DFT results

Calculations on a neutral palladium-on-silver antisite (PdAg) in Sn2AgPd2 [P3m1, #156] (30-atom host supercell) with DFT (PBEsol) yield a density of states within about 0.4 eV of the Fermi level of 0.342 states/eV per atom.
With PET-MAD-S 1.6 (machine-learned potential), we obtain for KNa2Au3Sb2 [R3m] a formation energy of -0.4 eV per atom.
Calculations on the (110) surface of WAlAs [I4mm] (11.6 Å film) with rSCAN yield a work function of 4.1 eV.
With DFT (PBE), we obtain for the (11-20) surface of θ-TaN [P-6m2] (10.2 Å film) a density of states within about 0.2 eV of the Fermi level of 0.411 states/eV per atom.
Calculations on S substituting for N in Ti3CN2 [P-3m1] (1 in 8) with DFT (PBEsol) yield a density of states within about 0.4 eV of the Fermi level of 0.376 states/eV per atom.
With WC, we obtain for the (001) surface of MnFe2CoNi2 [P2/m] (6.1 Å film) a density of states within about 0.2 eV of the Fermi level of 0.704 states/eV per atom, a spin polarisation near the Fermi level of -33.23 % and a largest spin moment on one atom of 3.267 μB.
Calculations on a neutral interstitial hydrogen atom (H(i)) in ordered SnSSe0.5Te0.5 [P3m1, #156] (36-atom host supercell) with DFT-LDA yield a density of states within about 0.4 eV of the Fermi level of 0.290 states/eV per atom.
With DFT (PBEsol), we obtain for an ordered PbS0.5Se0.5(11-20) slab [R-3m, #166] (film 6.4 angstroms in thickness) a surface energy of 0.6 J/m².
Calculations on a freestanding sheet of 3R-MoS2 (N = 3 layers) with PBE+D3(BJ) yield a cleavage energy of 0.6 J/m².
With HSE06@PBE, we obtain for the (100) surface of BiSbSe3 [Pnma] (17.4 Å film) an electron affinity of 4.2 eV.
Calculations on an ordered Ga0.5Al0.5BN2(010) slab [Cm, #8] (film 5.7 angstroms in thickness) with DFT (PBEsol) yield a surface energy of 1.3 J/m².
With DFT (PBE), we obtain for a SnInAu(11-20) slab [P3m1, #156] (film 9.4 angstroms in thickness) a computed band gap of 0.0 eV.
With DFT (r2SCAN), we obtain for a L10 PdFe(110) slab (film 9.4 angstroms in thickness) a density of states within about 0.2 eV of the Fermi level of 0.678 states/eV per atom, a spin polarisation near the Fermi level of -67.30 % and a largest spin moment on one atom of 3.338 μB.
Calculations on a Pb3Si5(11-20) slab [R3m, #160] (film 6.4 angstroms in thickness) with DFT-LDA yield a density of states within about 0.2 eV of the Fermi level of 0.192 states/eV per atom.
With DFT (PBEsol), we obtain for a neutral germanium monovacancy (VGe) in Hf3Ge2 [P4/mbm, #127] (30-atom host supercell) a density of states within about 0.4 eV of the Fermi level of 0.711 states/eV per atom.
Calculations on a neutral aluminum monovacancy (VAl) in AlBN2 [P-4m2, #115] (64-atom supercell at -1.2% equibiaxial strain parallel to (001), pure elements as reservoirs) with MACE-MPA-0+D3(BJ) (machine-learned potential) yield a formation energy of 4.4 eV.
Calculations on an Al2GaLi3O6(100) slab [C2/m, #12] (film 4.3 angstroms in thickness) with PBE0@PBE yield an electron affinity of 1.6 eV.
Calculations on a neutral nitrogen monovacancy (VN) in Ge3N4 [I-43d, #220] (28-atom host supercell) with PBE0 yield a computed widest gap near the Fermi level of 1.957 eV and a computed gap between filled and empty levels of 0.000 eV.
With DFT (PBE), we obtain for a neutral oxygen monovacancy (VO) (next to 4 Mg) in ordered Mg0.5Zn0.5O [P3m1, #156] (pure-element reservoirs, 32-atom supercell) (remark: doubtful: it includes the strain energy of another functional's geometry) a formation energy of 5.8 eV.
Calculations on ordered W0.5Mo0.5O3 [P2_1, #4] with DFT (PBE) yield a computed band gap of 1.3 eV.
With PBE+D3(BJ), we obtain for the (11-20) surface of Mg2PBr [R3m] (16.9 Å film) an ionization potential of 5.0 eV.
With DFT (r2SCAN), we obtain for CdGeO3 ilmenite [R-3, #148] a computed widest gap near the Fermi level of 2.228 eV and a computed gap between filled and empty levels of 2.228 eV.
With r²SCAN+rVV10, we obtain for a freestanding sheet of V2CO2 [I-4m2, #119] (N = 3 layers) a density of states within about 0.2 eV of the Fermi level of 0.505 states/eV per atom, a spin polarisation near the Fermi level of 73.08 % and a largest spin moment on one atom of 0.986 μB.
Calculations on a freestanding sheet of monoclinic InSe (N = 4 layers) with PBE+D3 yield an electron affinity of 4.1 eV. When InSe (layered, R3m) is measured, the electron affinity is 4.45 eV (few layers).
Calculations on an α-CdSO4(100) slab (film 9.9 angstroms in thickness) with r²SCAN+D4 (remark: doubtful: it includes the strain energy of another functional's geometry) yield a surface energy of 0.6 J/m².
Calculations on a carbon-for-nitrogen substitution (CN) (site 4 of 4) in ordered Mg0.5Zn0.5SiN2 [P2_1, #4] (doped with 12.5% carbon) with WC yield a computed widest gap near the Fermi level of 2.317 eV and a computed gap between filled and empty levels of 0.486 eV.
Calculations on a neutral Sr interstitial in Ba2SrSi6 [P-1] (36-atom cell, from the pure elements) with DFT (PBE) (remark: doubtful: it includes the strain energy of another functional's geometry) yield a formation energy of 4.5 eV.
Calculations on an ordered Ti0.5Zr0.5N(110) slab [P4/mmm, #123] (film 6.6 angstroms in thickness) with DFT (PBEsol) yield a work function of 2.5 eV.
With rev-vdW-DF2, we obtain for a sheet of CuSnO2 [P4mm] (1 layer) a formation energy of -0.9 eV per atom.
Calculations on an antimony-for-tellurium substitution (SbTe) in MoSeTe [P-6m2, #187] (on 1 of 8 sublattice sites) with PBE+D3(BJ) yield a lattice constant a of 3.353 Å, a lattice constant c of 13.32 Å, a mean distance from the doped site to its 3 nearest neighbours of 2.775 Å and a change in volume per atom of -0.966 %.
With PBE+D3(BJ), we obtain for a rutile SnO2(001) slab [P4_2/mnm, #136] (film 4.8 angstroms in thickness) an electron affinity of 5.7 eV. In the lab, SnO2 (P42/mnm) shows an electron affinity of 4.45 eV.
Calculations on ordered GaAs0.75Sb0.25 [Cm, #8] with DFT (PBEsol) yield a volume of 24 Å³ per atom.